First-principles data

Formula; Symmetry; System; Functional; Result; lab value
RbKAuP; P2_1/m, monoclinic; -; DFT-HSE06; volume 30.2 Å³/atom; -
AuBe5-type UNi5; -; +4.5% biaxial (111) strain at constant perpendicular cell length; r2SCAN+SOC; "energy relative to the unstrained cell 65.44 meV/atom; mean in-plane stress, positive in tension 16.63 GPa"; -
CuAg2PCl6; R3; -; rev-vdW-DF2; formation energy -0.57 eV/atom; -
InB3N3P; Amm2, orthorhombic; -; DFT-PBEsol; volume 14.3 Å³/atom; -
Nb2Si5C4Ge3; R3m; at 1 GPa; DFT-PBEsol; volume 14.3 Å³/atom; -
Ni9ZnP2; P4/mmm, tetragonal; -; DFT-HSE06; volume 10.5 Å³/atom; -
HfFeAl5; P4/mmm; at 2.5 GPa; DFT-PBEsol; volume 15.5 Å³/atom; -
Mg3Ni2In2; R-3m, rhombohedral; -; DFT-PBEsol; bulk modulus 76 GPa; -
IrSiP; Pmn21; +1.5% biaxial strain in the (010) plane; DFT-PBEsol; "energy relative to the unstrained cell 6.930 meV/atom; mean in-plane stress, positive in tension 4.950 GPa"; -
NbSe2; P6_3mc, hexagonal; under uniaxial strain of -1% in the [11-20] direction; rev-vdW-DF2; volume 21.6 Å³/atom; unstrained NbSe2 (P-6m2): volume 22.24 Å³/atom (diffraction)
KLiWO4; I-4, tetragonal; -; HSE06+BSE; "binding energy of the lowest direct exciton 3.031 eV; energy of the lowest bright exciton 3.750 eV; refractive index at 589 nm with excitons 1.657"; -
Ta6WPd; I4/mmm, tetragonal; -; SevenNet-0 (machine-learned potential); "shear modulus (Hill average) 28.47 GPa; Young's modulus (Hill average) 81.85 GPa; elastic constant C11 274.0 GPa; elastic constant C12 179.4 GPa; elastic constant C13 201.0 GPa; elastic constant C33 251.8 GPa"; -